DFT results

O6 Rb1 Sc1 Se2 [P63mc]
functional: GGA-PBE
formation energy: -1.7 eV per atom

Co1 Fe1 Si1 Ti1 [F-43m]
functional: GGA-PBE
largest atomic moment: 0.61 μB
magnetisation: 0.25 T
size of the spin polarisation at Fermi level: 100 %
lead of parallel spins over the best other order: 5 meV per magnetic atom
observed: saturation moment per atom 0.3108 μB (magnetometry)